{"formula": "Pt1 S4 Se2 Sn2", "sg": "No. 156", "xc": "PBE+D3(BJ)", "calculated min. direct gap [eV]": 1.193}
{"formula": "GeBi2Sb2S7", "sg": "P3m1", "xc": "HSEsol", "calculated min. direct gap [eV]": 0.920}
{"formula": "La1 Ni12 Zn1", "sg": "No. 226", "xc": "GGA-PBE", "net magnetic moment μ [μB per atom]": 0.31}
{"formula": "Ga2 N5 Sc2 Y1", "sg": "No. 107", "xc": "GGA-PBEsol", "cell volume per atom [Å³ per atom]": 11.4}
{"formula": "Ruddlesden–Popper Ba3Zr2O7", "case": "under +1.5% shear between [110] and [001]", "xc": "GGA-PBEsol", "calculated band-gap energy [eV]": 3.11}
{"formula": "Sc2 Se3", "sg": "No. 166", "xc": "PBE+D3(BJ)", "theoretical density [g/cc]": 4.663, "mean nearest-neighbour distance [Å]": 2.641, "a [Å]": 3.820, "c lattice constant [Å]": 27.62, "⟨d_NN⟩ (Sc site, 6-fold coordination) [Å]": 2.709, "measured": "Sc2 Se3 (Sc2S3 type, orthorhombic, Fddd): density = 4.55 g/cm³ (298 K)"}
{"formula": "Lu1 O6 Sc2 Y1", "sg": "No. 123", "xc": "GGA-PBEsol", "calculated band-gap energy [eV]": 2.42}
{"formula": "B2 CoAl", "sg": "No. 221", "xc": "CHGNet 0.3.0 (machine-learned potential)", "bulk modulus [GPa]": 170, "measured": "bulk modulus = 162 GPa"}
{"formula": "CuTe2I", "sg": "P21/c", "xc": "r2SCAN+D3(BJ)", "minimum first-shell coordination distance d_min of Cu [Å]": 2.538, "maximum distance from Cu to its first-shell neighbors [Å]": 2.637}
{"formula": "SrMn2Sb2", "sg": "P-3m1", "xc": "GGA-PBEsol", "remark": "not the ground state", "cell volume per atom [Å³ per atom]": 24.6}
{"formula": "Na2Ta4O11", "sg": "R-3c", "xc": "r²SCAN", "a [Å]": 6.222, "c lattice constant [Å]": 36.73, "theoretical density [g/cc]": 7.653, "mean nearest-neighbour distance [Å]": 2.037, "measured": "a = 6.208, c = 36.659 Å (hexagonal), density = 7.706 g/cm³ (natrotantite, calculated from X-ray cell)"}
{"formula": "ordered Cd0.5Zn0.5O", "sg": "No. 156", "case": "uniaxially strained by -2% along [0001]", "xc": "GGA-PBEsol", "strain energy [meV/atom]": 2.037, "σ (uniaxial, tension positive) [GPa]": -2.153}
{"formula": "ordered CdSe0.5Te0.5", "sg": "No. 160", "xc": "PBE+D3(BJ)", "frequency of the lowest Γ-point optical mode (negative values denote imaginary frequencies) [cm-1]": 26.95}
{"formula": "C", "case": "isolated sheet", "xc": "GGA-PBE", "remark": "doubtful", "WF [eV]": 4.25}
{"formula": "F1 Li1", "sg": "No. 221", "xc": "GW (G₀W₀@PBE)", "calculated min. direct gap [eV]": 12.88, "measured": "F1 Li1 (Fm-3m): band gap = 14.2 eV"}
{"formula": "Co1 Ni1 Pt1", "sg": "No. 107", "xc": "r²SCAN", "density of states within about 0.2 eV of the Fermi energy [states/eV per atom]": 0.795, "⟨v_F⟩ [10⁵ m/s]": 4.119, "electron spin polarization in an energy window around E_F [%]": -59.28, "highest spin magnetic moment among all atomic sites [μB]": 2.072}
{"formula": "VMoSe5", "sg": "I4mm", "xc": "PET-MAD-S 1.6 (machine-learned potential)", "cell volume per atom [Å³ per atom]": 35.3}
{"formula": "L12 Pd3Au", "sg": "Pm-3m", "xc": "r²SCAN", "cell volume per atom [Å³ per atom]": 15.6}
{"formula": "Hf1 O4 V1", "sg": "No. 7", "case": "ferromagnetic", "xc": "HSE03", "highest spin magnetic moment among all atomic sites [μB]": 0.780}
{"formula": "Hf4 S3 Se4 Te1", "case": "isolated sheet", "xc": "PET-MAD-S 1.6 (machine-learned potential)", "formation enthalpy [eV atom⁻¹]": -1.56}
{"formula": "NbSi4CGe4", "sg": "R3m", "xc": "r2SCAN+rVV10", "density of states within about 0.2 eV of the Fermi energy [states/eV per atom]": 0.395}
{"formula": "Au1 Ge2 In2 Pt1", "sg": "No. 166", "case": "+1.6% strain along [11-20], no Poisson relaxation", "xc": "GGA-PBE", "density of states within about 0.2 eV of the Fermi energy [states/eV per atom]": 0.401, "strain energy [meV/atom]": 1.423, "σ (uniaxial, tension positive) [GPa]": 1.497}
{"formula": "Ge1 Si5", "sg": "No. 157", "xc": "PET-OMat-S (machine-learned potential)", "cell volume per atom [Å³ per atom]": 20.9}
{"formula": "Mo1 Re1 S2 Se2", "sg": "No. 187", "case": "uniaxially strained by +0.5% along [1-100]", "xc": "PBE+D3(BJ)", "density of states within about 0.2 eV of the Fermi energy [states/eV per atom]": 0.402, "strain energy [meV/atom]": 0.205, "σ (uniaxial, tension positive) [GPa]": 0.818}
{"formula": "Cd3 Hg1 Pd3 Sn1", "sg": "No. 6", "case": "under biaxial strain of +2% in the (100) plane", "xc": "GGA-PBE", "density of states within about 0.2 eV of the Fermi energy [states/eV per atom]": 0.337, "average of the two in-plane principal stresses (tension taken as positive) [GPa]": 2.815}
{"formula": "Si5GeN8", "sg": "Pm", "xc": "AM05", "calculated band-gap energy [eV]": 3.93}
{"formula": "Bi1 Sb1 Se3", "case": "isolated sheet", "xc": "r2SCAN+D3(BJ)", "remark": "doubtful", "IP [eV]": 5.91}
{"formula": "Lu1 O3 Sc1", "sg": "No. 156", "xc": "HSEsol", "calculated min. direct gap [eV]": 5.591}
{"formula": "In3Na5O4", "sg": "P2", "xc": "vdW-DF-cx", "density of states within about 0.4 eV of the Fermi energy [states/eV per atom]": 0.126}
{"formula": "CdCoF4", "sg": "Cmmm", "xc": "PBEsol+U", "net magnetic moment μ [μB per atom]": 0.50}
{"formula": "Pt2Pd4Ge2Si", "sg": "Pm", "xc": "PET-OMat-S (machine-learned potential)", "cell volume per atom [Å³ per atom]": 15.3}
{"formula": "Ge1 Mg1 N2", "sg": "No. 156", "xc": "PET-OMat-S+D3(BJ) (machine-learned potential)", "bulk modulus [GPa]": 133}